First-principles data

Formula, Symmetry, System, Functional, Result, measured
tetragonal CsAuI3 perovskite, -, -, HSEsol, E_form -0.79 eV/atom, -
CsVO3, Pbcm, -, HSE06+D3, lattice constant a 5.381 Å; unit-cell parameter b 12.042 Å; lattice constant c 5.740 Å, "a = 5.393, b = 12.249, c = 5.786 Å (diffraction, on the paper's own axes)"
rock-salt strontium monotelluride, #225, -, r2SCAN+rVV10, volume per atom 37.0 Å³/atom, -
Ce3Ga3Ge2O10S3, #190, -, r2SCANh, spin moment per Ce atom 0.94 μ_B, -
HoAu3, Pmmn, -, HSE06+D3, lattice constant a 4.906 Å; unit-cell parameter b 5.991 Å; lattice constant c 5.030 Å, "a = 4.966, b = 6.06, c = 5.086 Å (diffraction, on the paper's own axes)"
alpha-tin(II) oxide, #129, -, r2SCANh, lattice constant a 3.793 Å; lattice constant c 4.960 Å, "a = 3.804, c = 4.826 Å (tetragonal PbO (B10) type)"
CuAl2-type iron digermanide, -, -, MS2, lattice constant a 5.838 Å; lattice constant c 4.839 Å, a = 5.899 Å (CuAl2 type)
cubic cadmium(II) selenide, #216, -, rVV10, C33 55.9 GPa; C44 19.5 GPa; C66 19.5 GPa, -
antifluorite dipotassium monoxide, #225, -, SCAN, calculated minimum direct energy gap 2.78 eV, -
barium manganese tetrafluoride, #36, -, GGA-PBEsol, isotropic shear modulus 21.8 GPa; Young's modulus of a randomly oriented polycrystal 57.9 GPa; ν_iso 0.332; C11 136 GPa; C12 41.4 GPa; C13 59.9 GPa, -
EuGa2Se4, #70, -, vdW-DF3-opt2, volume per atom 25.8 Å³/atom, volume 26.18 Å³/atom (diffraction)
wolframite-type MgWO4, P2/c, on the r2SCAN structure, an optimally tuned hybrid with spin-orbit coupling, calculated E_gap 5.55 eV, "band gap 4.06 eV (wolframite, monoclinic)"